Computed values

DFT (PBEsol) gives MoCuAl (space group Imma) (at 12 GPa) a cell parameter a of 4.672 Å, a b lattice parameter of 4.660 Å, a lattice constant c of 7.649 Å, a calculated density of 7.439 g/cc, a mean distance to the closest neighbouring atom of 2.465 Å and a mean bond length between the Mo site and its 6 nearest neighbours of 2.460 Å.
DFT (PBE) gives Hf<sub>2</sub>ZrTiO<sub>8</sub> (space group Pmm2) a cell parameter a of 3.965 Å, a b lattice parameter of 3.966 Å, a lattice constant c of 10.41 Å, a calculated density of 6.327 g/cc, a mean distance to the closest neighbouring atom of 2.028 Å and a shortest center-to-vertex distance in the Hf coordination polyhedron of 2.047 Å.
DFT (r2SCAN) gives Ta<sub>2</sub>Nb<sub>4</sub>AsP<sub>5</sub> (space group Imm2) (+3% axial strain in the [001] direction) a cell parameter a of 3.323 Å, a b lattice parameter of 3.326 Å, a lattice constant c of 35.59 Å, a calculated density of 8.133 g/cc, a mean distance to the closest neighbouring atom of 2.552 Å and a shortest center-to-vertex distance in the Ta coordination polyhedron of 2.538 Å.
DFT (r2SCAN) gives SnGeSi2O8 (space group P1) (-0.75% uniaxial strain along [001]) a cell parameter a of 5.088 Å, a b lattice parameter of 6.949 Å, a lattice constant c of 6.929 Å, a calculated density of 2.939 g/cc, a mean distance to the closest neighbouring atom of 1.673 Å and a shortest center-to-vertex distance in the O coordination polyhedron of 1.610 Å.
DFT (r2SCAN) gives TaNb<sub>5</sub>N<sub>6</sub> (space group Imm2) (-3% axial strain in the [001] direction) a cell parameter a of 2.981 Å, a b lattice parameter of 17.33 Å, a lattice constant c of 4.958 Å, a calculated density of 9.460 g/cc, a mean distance to the closest neighbouring atom of 2.199 Å and a shortest center-to-vertex distance in the Ta coordination polyhedron of 2.189 Å.
DFT (PBEsol) predicts that BaSrHf2O6 (space group P4/mmm) has a cell parameter a of 4.125 Å, a lattice constant c of 8.249 Å, a calculated density of 8.020 g/cc, a mean distance to the closest neighbouring atom of 2.224 Å, a shortest center-to-vertex distance in the O coordination polyhedron of 2.035 Å and a maximum distance from O to its first-shell neighbors of 2.089 Å.
DFT (PBEsol) gives ZrSi<sub>3</sub>C<sub>4</sub> (space group Pm) (at 3 GPa) a cell parameter a of 5.490 Å, a b lattice parameter of 2.762 Å, a lattice constant c of 7.042 Å, a calculated density of 3.739 g/cc and a mean distance to the closest neighbouring atom of 1.786 Å.
DFT (PBE) predicts that Tb<sub>9</sub>CoNi<sub>4</sub>Ge<sub>8</sub> (space group Immm) has a cell parameter a of 4.201 Å, a b lattice parameter of 9.153 Å and a lattice constant c of 22.71 Å.
DFT (PBEsol) gives ZrTaNbN<sub>3</sub> (space group Amm2) (-0.75% axial strain in the [100] direction) a cell parameter a of 5.476 Å, a b lattice parameter of 3.017 Å, a lattice constant c of 15.69 Å, a calculated density of 10.43 g/cc, a mean distance to the closest neighbouring atom of 2.186 Å and a shortest center-to-vertex distance in the Zr coordination polyhedron of 2.236 Å.
DFT (PBEsol) gives a free-standing 2D crystal of SnGeSe<sub>2</sub> (uniaxial strain of +3.2% in the sheet plane, transverse to the shortest primitive vector) a cell parameter a of 4.009 Å, a b lattice parameter of 4.369 Å, a mean distance to the closest neighbouring atom of 2.597 Å, a thickness between the outermost atoms of 2.666 Å, a shortest center-to-vertex distance in the Se coordination polyhedron of 2.520 Å and a maximum distance from Se to its first-shell neighbors of 3.123 Å.
PBE+D3(BJ) gives HgPBr (space group Cm) ((001) biaxial strain, ε = -0.75%) a cell parameter a of 7.568 Å, a b lattice parameter of 4.349 Å, a lattice constant c of 5.741 Å, a calculated density of 6.115 g/cc, a mean distance to the closest neighbouring atom of 2.382 Å and a shortest center-to-vertex distance in the Hg coordination polyhedron of 2.528 Å.
DFT (PBEsol) gives MnFePdNi (space group P4mm) a cell parameter a of 2.670 Å, a lattice constant c of 7.001 Å, a calculated density of 9.179 g/cc and a mean distance to the closest neighbouring atom of 2.522 Å.
DFT (PBEsol) gives orthorhombic La-123 a cell parameter a of 3.869 Å, a b lattice parameter of 3.916 Å, a lattice constant c of 11.67 Å, a calculated density of 6.726 g/cc and a mean distance to the closest neighbouring atom of 2.100 Å. Measurements on it find a = 3.897, b = 3.934, c = 11.791 Å (X-ray powder diffraction, on the paper's own axes).
rev-vdW-DF2 predicts that AuTlI<sub>4</sub> (space group P2<sub>1</sub>/c) ((001) biaxial strain, ε = +0.5%) has a cell parameter a of 8.293 Å, a b lattice parameter of 4.881 Å, a lattice constant c of 13.80 Å, a calculated density of 6.312 g/cc, a mean distance to the closest neighbouring atom of 2.804 Å and a shortest center-to-vertex distance in the I coordination polyhedron of 2.662 Å.
PBE+D3(BJ) predicts that NbMo<sub>3</sub>S<sub>8</sub> (space group P-6m2) ((0001) biaxial strain, ε = +3%) has a cell parameter a of 3.280 Å, a lattice constant c of 23.78 Å, a calculated density of 4.775 g/cc, a mean distance to the closest neighbouring atom of 2.437 Å, a shortest center-to-vertex distance in the Nb coordination polyhedron of 2.461 Å and a maximum distance from Nb to its first-shell neighbors of 2.461 Å.
DFT (PBEsol) predicts that MgCdZn2S4 (space group P3m1) (-0.5% biaxial strain in the (0001) plane) has a cell parameter a of 3.891 Å, a lattice constant c of 12.96 Å, a calculated density of 3.865 g/cc, a mean distance to the closest neighbouring atom of 2.371 Å, a shortest center-to-vertex distance in the S coordination polyhedron of 2.316 Å and a maximum distance from S to its first-shell neighbors of 2.510 Å.